DFT results

Cs4LiAgBi2 in C2/m, monoclinic (1:1 superlattice) was studied in PET-MAD-S 1.6 (machine-learned potential), where its cell volume per atom equals 44.4 Å³/atom.
BaSrZnMoO6 in F-43m, cubic (1:1 superlattice) was studied in DFT-LDA, where its conduction-band effective mass equals 1.45 m0.
Cr2RhCo in Fm-3m, cubic was studied in RPBE (remark: doubtful: it includes the strain energy of another functional's geometry), where its formation enthalpy equals 0.18 eV atom⁻¹.
BaGa4 in I4/mmm was studied in DFT (PBEsol), where its near-Fermi-level density of states (DOS, window half-width ≈ 0.4 eV) equals 0.275 states/eV per atom.
Within PET-OMat-S (machine-learned potential), TiAl3-type NbGa3 is found to have a cell volume per atom of 16.1 Å³/atom. Measurements on it find a volume of 15.65 Å³/atom (293 K, diffraction).
HfTiSi2O8 in Cmmm (2 + 2 superlattice) was studied in r2SCAN meta-GGA, where its directionally averaged hole effective mass (harmonic mean) equals 1.886 m0.
CdZnSeTe in P3m1, trigonal was studied in DFT (PBE), where its directionally averaged hole effective mass (harmonic mean) equals 0.195 m0.
SrAl4 in I4/mmm, tetragonal was studied in DFT (PBEsol), where its formation enthalpy equals -0.22 eV atom⁻¹.
Mg3Zn3SSe5 in Cm, monoclinic (2:2 superlattice) was studied in DFT (PBE), where its cell volume per atom equals 24.6 Å³/atom.
Within r2SCAN meta-GGA, a sheet of Ga2SeS (bilayer, 0° twist, Se atop Ga) (remark: doubtful) is found to have an E_vac − E_CBM of 4.09 eV.
NiRuGeSi in P1, triclinic (2:2 superlattice) was studied in MACE-MPA-0 (machine-learned potential), where its formation enthalpy equals -0.41 eV atom⁻¹.
Within PBE0, TiSnSe2S2 in P3m1, trigonal (2:2 superlattice) is found to have a calculated band gap of 1.44 eV.
Within DFT-LDA, a sheet of SnZnSe2 (parallel bilayer, Se-on-Se stacking) is found to have a bilayer binding energy of 0.143 J/m^2.
Within DFT-LDA, a sheet of PtSSe (parallel bilayer, Se-on-Se stacking) (remark: doubtful) is found to have an E_vac − E_CBM of 5.58 eV.
Ta2W2GeSi7 in Pm, monoclinic (2:2 superlattice) was studied in r2SCAN meta-GGA, where its near-Fermi-level density of states (DOS, window half-width ≈ 0.4 eV) equals 0.220 states/eV per atom.
Within MACE-MPA-0 (machine-learned potential), hexagonal InGaO3 is found to have a formation enthalpy of -1.88 eV atom⁻¹.
A sheet of CrPI (two layers, turned 180°, P over a hollow) was studied in DFT-LDA, where its net spin moment equals 0.66 μ_B/atom.
Within DFT (PBE), Bi2AlRuO6 in R3, rhombohedral (1:1 superlattice) is found to have a cell volume per atom of 12.0 Å³/atom.
ScGaAlBP4 in Pm (1 + 1 superlattice) was studied in r2SCAN meta-GGA (remark: doubtful), where its directionally averaged hole effective mass (harmonic mean) equals 0.819 m0.
Within PBEsol+D3, Al3Ga3P4As2 in Cm (2 + 2 superlattice) is found to have a directionally averaged hole effective mass (harmonic mean) of 0.259 m0.
MoSSe in P-6m2, hexagonal was studied in PBE+D3(BJ) (remark: doubtful), where its εs equals 14.1.
Al2AsP in R3m (1 + 1 superlattice) was studied in DFT-LDA, where its cell volume per atom equals 21.4 Å³/atom.
Within PBEsol+D3(BJ), a sheet of BeSiCS (remark: doubtful) is found to have an ionisation energy of 4.61 eV.
Within PBE+D3(BJ), a sheet of Bi2Se2Te (bilayer, 0° twist, Se atop Bi) is found to have a calculated band gap of 0.83 eV.